DFT results

With MACE-MPA-0 (machine-learned potential), we obtain for hafnium orthosilicate (space group No. 65) (at p = 6 GPa) a volume per atom of 9.9 A^3/atom. Experiment gives HfSiO4 (I41/amd) at ambient pressure a volume of 10.73 Å³/atom (diffraction).
Calculations on Cd7HgTe8 (space group Cm) with PBEsol yield an electron effective mass of 0.04 m₀.
Calculations on hafnium indium carbide MAX phase (under biaxial strain of +4.5% in the (0001) plane) with PBE yield an ε⊥ (normal to the (0001) plane) of -2.214 %.
Calculations on Cu₂PtCo (space group No. 47) with SevenNet-0 (machine-learned potential) (remark: doubtful: it relaxed to a cell whose proportions differ from the given one's by over 8%) yield a Voigt–Reuss–Hill shear modulus of 51.16 GPa, a Hill-averaged Young's modulus of 140.2 GPa, a ν_VRH of 0.370, a polycrystalline P-wave velocity of 4.511 km/s, a transverse wave speed cT in a polycrystalline solid of 2.047 km/s and a ΘD (elastic) of 292.5 K.
Calculations on Sn₂CuAg₅ (space group No. 25) (under uniaxial strain of -0.5% in the [010] direction) with PBEsol+D3 yield a density of electronic states g(E) within roughly 0.2 eV on either side of the Fermi level of 0.281 states/eV per atom.
Calculations on scandium niobate (space group No. 115) (at p = 8 GPa) with PBE yield a unit-cell edge length a of 3.479 angstrom, a cell parameter along the c axis of 5.137 angstrom, a crystal density of 5.391 g/cc, a mean distance to the closest neighbouring atom of 2.005 angstrom, a minimum distance from O to its nearest neighbors of 1.971 angstrom and a largest O–ligand distance in the first coordination shell of 2.040 angstrom.
With PBEsol+D3(BJ), we obtain for a two-dimensional crystal of ordered In₀.₅Ga₀.₅S₀.₅Se₀.₅ (uniaxial strain εyy = +1.2%, y in-plane and ⊥ shortest lattice vector) (remark: doubtful) an E_vac − E_VBM of 6.01 eV.
Calculations on ordered In₀.₅Ga₁.₅O₃ (space group No. 8) (uniaxial [010] strain of +2.25%, laterally clamped) with HSE06@PBE yield a theoretical minimum direct energy gap of 3.085 eV. Experimentally, In0.5Ga1.5O3 (alloy, monoclinic beta-Ga2O3 type (dominant), C2/m) has a band gap of 4.55 eV (film).
With PBE, we obtain for ordered LiMg₀.₅Cd₀.₅ (space group No. 194) a formation enthalpy of -0.09 eV/atom.
With HSE06, we obtain for indium(III) arsenide (under uniaxial strain of +1.5% in the [111] direction) a theoretical energy gap of 0.30 eV. Experiment gives unstrained InAs (zinc blende, F-43m) a band gap of 0.42 eV.
With LDA, we obtain for Ti2IrCu (space group P21/m) a wavenumber of the lowest-lying optical phonon at the Brillouin zone centre (negative if imaginary) of 73.87 cm⁻¹.
With HSE06, we obtain for a two-dimensional crystal of ordered WSe₁.₅Te₀.₅ (in-plane εxx = εyy = -2%) (remark: doubtful) an E_vac − E_VBM of 5.51 eV.
Calculations on ordered MoS₁.₇₅Se₀.₂₅ (space group No. 156) with LDA yield a directionally averaged hole effective mass (harmonic mean) of 0.889 m₀.
Calculations on a two-dimensional crystal of VMoSe₄ (constrained to the MoVS₄ lattice) with PBEsol yield a vacuum work function of 5.28 eV.
With MACE-MPA-0 (machine-learned potential), we obtain for NiFeSi₄ (space group No. 166) a wavenumber of the lowest-lying optical phonon at the Brillouin zone centre (negative if imaginary) of 77.72 cm⁻¹.
With SCAN, we obtain for L12 PdFe₃ (ferromagnetic order) a density of electronic states g(E) within roughly 0.4 eV on either side of the Fermi level of 0.893 states/eV per atom, a spin polarization near the Fermi level of -72.47 % and a maximum site-projected spin moment of 3.017 μ_B.